Calculated properties

We ran HSE06 on Ba2FeN2 (C2/m) and found that its high-frequency dielectric constant is 7.21, its index of refraction (n) is 2.69, its refractive index anisotropy (Δn) is 0.510, its sub-bandgap reflectance is 0.209 and its electronic polarisability is 17.0 Å³ per formula unit.
We ran r²SCAN on Pb2ZrTiO6 (R3m) (remark: has imaginary modes) and found that its high-frequency dielectric constant is 6.11, its ionic permittivity is 118, its index of refraction (n) is 2.47, its refractive index anisotropy (Δn) is 0.094, its sub-bandgap reflectance is 0.180 and its electronic polarisability is 20.3 Å³ per formula unit. Experimentally, PbZr0.5Ti0.5O3 (alloy, P4mm) has a refractive index of 2.54 (film, ellipsometry at 633 nm). Experimentally, PbZr0.5Ti0.5O3 (perovskite, P4mm) has an electronic permittivity of 5.64 (film, spectroscopic ellipsometry).
When MgHgTe₂ (R3m, rhombohedral) is calculated with r2SCAN and r2SCAN+rVV10, the high-frequency dielectric constant is 8.44, the ionic permittivity is 4.84, the index of refraction (n) is 2.90, the refractive index anisotropy (Δn) is 0.215, the sub-bandgap reflectance is 0.238 and the electronic polarisability is 23.2 Å³ per formula unit.
We ran HSE06 on BaTaAsO₆ (P312, trigonal) and found that its high-frequency dielectric constant is 3.42, its index of refraction (n) is 1.85, its refractive index anisotropy (Δn) is 0.198, its sub-bandgap reflectance is 0.089 and its electronic polarisability is 14.1 Å³ per formula unit.